Computed values

Calculations on O4 Ti1 Zr1 [No. 18] (-0.5% biaxial strain in the (010) plane) with PBE yield a theoretical Eg^dir of 2.665 eV. When unstrained O4 Ti1 Zr1 (alloy, Pbcn) is measured, the band gap is 3.65 eV (diffuse reflectance at room temperature).
Calculations on As1 H1 Li4 [No. 88] (-2.25% uniaxial strain along [001]) with revPBE yield a theoretical Eg^dir of 1.446 eV.
Calculations on a sheet of InTe with GLLB-SC yield a theoretical Eg^dir of 2.320 eV.
Calculations on Mo4 S7 Se1 [No. 156] (-1.5% biaxial strain in the (0001) plane) with r2SCAN yield a theoretical Eg^dir of 1.572 eV.